First-principles data

Within SevenNet-0 (machine-learned potential), tetragonal Mn2Sb (remark: not the ground state) is found to have a mean atomic volume of 16.7 A^3/atom. As measured, Mn2Sb (P4/nmm) has a volume of 18.17 Å³/atom (diffraction). Within DFT (r2SCAN), AgInNi2 (space group F-43m, #216) is found to have an average DOS within approximately ±0.2 eV of the Fermi level of 0.601 states/eV per atom and a Fermi velocity averaged over the Fermi surface of 5.758 10⁵ m/s. CuO2Sn (space group P4mm, #99) was studied in PBE+D3(BJ), where its Fermi velocity averaged over the Fermi surface equals 3.172 10⁵ m/s, its Voigt–Reuss–Hill shear modulus equals 15.97 GPa, its modulus of elasticity (Hill average) equals 42.11 GPa, its C11 equals 141.3 GPa, its C12 equals 86.86 GPa and its C13 equals 27.44 GPa. Within DFT-PBE, HfTiO4 (space group Pc) (-0.5% biaxial strain in the (001) plane) (remark: doubtful) is found to have a hole effective mass m_h* harmonically averaged over directions of 2.829 m_e. N3Ta2Zr (space group C2/m, #12) (+1.5% strain applied along the [001] axis) was studied in DFT-PBE, where its a-axis lattice constant equals 13.78 Å, its unit-cell edge length b equals 3.141 Å, its unit-cell parameter c equals 6.410 Å, its theoretical density equals 12.18 g/cc, its average nearest-neighbor distance equals 2.204 Å and its minimum first-shell coordination distance d_min of Ta equals 2.163 Å. W2MoSi6 (space group C222) was studied in hybrid DFT (HSE06), where its computed bandgap energy equals 0.36 eV. BaFe2HfO6 (space group R3, #146) was studied in MACE-MPA-0 (machine-learned potential), where its C44 equals 33.84 GPa, its Poisson's ratio (Voigt–Reuss–Hill average) equals 0.336, its v_L (polycrystal) equals 5.395 km s⁻¹, its shear sound speed (polycrystalline) equals 2.684 km s⁻¹ and its θ_D from elastic constants equals 382.8 K. GaIn2N4Y (space group Pm, #6) (pressurized to 6 GPa) was studied in DFT (r2SCAN), where its CBM effective mass equals 0.15 m_e. Within rev-vdW-DF2, CdI2-type Br2Fe (space group P-3m1, #164) is found to have a formation energy per atom of -0.64 eV per atom. In experiments on it, the formation enthalpy is -250 kJ/mol (trigonal). Within DFT-PBEsol, quartz (O2Si) (space group P3221, #154) (-1.5% biaxial strain parallel to (11-20)) is found to have a mean atomic volume of 12.4 A^3/atom. Experiment gives unstrained O2Si (P3221) a volume of 12.56 Å³/atom (diffraction). Within DFT-PBE, Co (space group Fm-3m, #225) (spin-restricted) (remark: doubtful: it includes the strain energy of another functional's geometry) is found to have a relative energy (reference: run with ferromagnetic initial moments) of 185.8 meV per Co atom. Within PET-OMat-S (machine-learned potential), AgNaCl2 (space group R-3m) is found to have a mean atomic volume of 22.6 A^3/atom. CsI (space group Fm-3m) was studied in WC, where its mean atomic volume equals 56.3 A^3/atom. In the lab, CsI (Pm-3m) shows a volume of 47.62 Å³/atom (diffraction). Within DFT-PBE, Hf2ZrSiO8 (space group P2) is found to have a formation energy per atom of -3.20 eV per atom. Cs2SiF6 (space group Fm-3m) was studied in DFT-PBEsol (remark: without LO-TO splitting), where its top zone-centre optical mode equals 703 cm^-1. Measurements on it find a highest zone-centre phonon of 723 cm⁻¹ (powder, infrared absorption in Nujol mull). Within rev-vdW-DF2, ordered MoS0.25Se0.25Te1.5 (space group P3m1, #156) is found to have a formation energy per atom of -0.37 eV per atom.